Formula & Symmetry & System & observed & Functional & Result \\
\hline
rhombohedral lanthanum oxyfluoride & #166 & - & volume = 15.96 Å³/atom (diffraction) & PBEsol & volume 15.6 Å³ per atom \\
Al₃GaAs₄ & #215 & - & - & PBEsol & density 4.087 g/cm³; mean distance to the nearest neighbour 2.458 Å; lattice constant a 5.677 Å; mean distance from As to its 4 nearest neighbours 2.458 Å \\
TaWMo₂ & #10 & - & - & EAM (force field) & bulk modulus 261 GPa \\
diamond-cubic germanium & #227 & (111) facet, 6.6 Å layer with hydrogen surface passivation & - & PBE & electron affinity 4.10 eV \\